Calculated properties

| crystal | symmetry | case | method | remark | calculated band-gap energy [eV] | lab value |
|---|---|---|---|---|---|---|
| SrCaMg4Sb4 | P2/m | - | hybrid DFT (HSE06) | - | 1.36 | - |
| sphene (CaO5SiTi) | #15 | - | PBE0 | - | 5.43 | - |
| LiBiO3 | R-3c | on the lattice of LiNbO3 | mBJ | - | 2.00 | unstrained LiBiO3 (Pccn): optical gap = 1.7 eV (diffuse reflectance) |
| Hf6CN5 | P-3m1 | -1% uniaxial strain along [1-100] | DFT-LDA | - | 0.00 | - |
| GeO4Si | #65 | under uniaxial strain of +2.4% in the [100] direction, other dimensions fixed | DFT (PBE) | - | 2.48 | - |
| half-Heusler MnPdSb | - | - | DFT-LDA | - | 0.00 | - |
| beta-MoSi2 | - | +2.4% (0001) biaxial strain | TPSS | doubtful: the gap is so narrow that the bands may be crossed or inverted | 0.10 | - |
| epsilon-H2Zr | #139 | P = 8 GPa | PW91 | - | 0.00 | - |
| 27R-CSi | - | +1% (0001) biaxial strain | DFT (r2SCAN) | - | 2.37 | unstrained CSi (phase not stated): band gap = 3.3 eV |
| epsilon-FeSi | #198 | under uniaxial strain of -4.5% in the [111] direction, other dimensions fixed | GW (G0W0@PBE) | doubtful: the gap is so narrow that the bands may be crossed or inverted | 0.07 | unstrained FeSi (B20, P213): band gap = 0.06 eV (approximate value) |
| AlBiO6Sc2 | #146 | under uniaxial strain of -2% in the [0001] direction | DFT (PBEsol) | - | 2.44 | - |
| GeS4Si | #82 | under uniaxial strain of +3.6% in the [110] direction | hybrid DFT (HSE06) | - | 3.60 | - |
| SnO2 | Imma | - | DFT-LDA | - | 1.64 | SnO2 (rutile, P42/mnm): band gap = 3.5 eV |
| MgSnO3 | Pca21 | - | vdW-DF2 | - | 1.72 | MgSnO3 (phase not stated): optical gap = 3.38 eV (film, direct allowed, spray-deposited from 1:1 Mg:Sn solution, annealed at 500 C, Tauc plot) |
| Al2InN6Sc3 | #5 | under uniaxial strain of -2% in the [001] direction | PBE0 | - | 3.13 | - |
| Ge2Si4W3 | #42 | +0.8% (010) biaxial strain | DFT (PBEsol) | - | 0.00 | - |
| HfO2PbS | #123 | P = 6 GPa | hybrid DFT (HSE06) | - | 1.84 | - |
| P2Zr | #191 | - | optB88-vdW | - | 0.00 | - |
| InN3Sc2 | #12 | +0.8% (001) biaxial strain | DFT (PBE) | - | 1.00 | - |
| paraelectric LiNbO3 | #167 | P = 12 GPa | HSE06@PBE | - | 4.69 | LiNbO3 (R3c) at ambient pressure: optical gap = 3.85 eV (single crystal, congruent composition, absorption edge at 322 nm) |
| O5TaV | #11 | under uniaxial strain of -1% in the [100] direction | HSEsol | doubtful: the cell's symmetry or starting geometry may have kept it from a lower structure | 2.88 | - |
| Ga8Pb3 | #71 | - | DFT (PBEsol) | - | 0.00 | - |
| cubic perovskite CaHfO3 | Pm-3m | - | DFT (PBEsol) | - | 3.59 | - |
| Li2NbO6Ta | #38 | P = 5 GPa | DFT (PBE) | - | 3.41 | - |
| S5Se3Sn4 | #8 | -2% (001) biaxial strain | DFT-LDA | - | 0.32 | unstrained SnS1.25Se0.75 (alloy, P-3m1): optical gap = 1.71 eV (300 K, piezoreflectance) |
| AlMnNiSn | #216 | cell parameters taken from MnNiGaSn | MS2 | - | 0.00 | - |
| CaZnO2 | P3m1 | - | GW (G0W0@PBE) | - | 3.06 | - |
| Ga5InN6 | #8 | under uniaxial strain of +1% in the [001] direction | DFT (r2SCAN) | - | 1.52 | - |
| BaCd2P2 | #164 | -0.5% (11-20) biaxial strain | DFT (r2SCAN) | - | 0.93 | unstrained BaCd2P2 (P-3m1): band gap = 1.46 eV (powder, photoluminescence) |
| Sb2Se3 | - | isolated sheet, biaxial strain ε∥ = -2% | hybrid DFT (HSE06) | - | 1.30 | - |
| HfO9Sr3Ti2 | #65 | P = 2 GPa | DFT-LDA | - | 2.17 | - |
| Ga4SSe2Te | #156 | - | PBE0@PBE | - | 1.70 | - |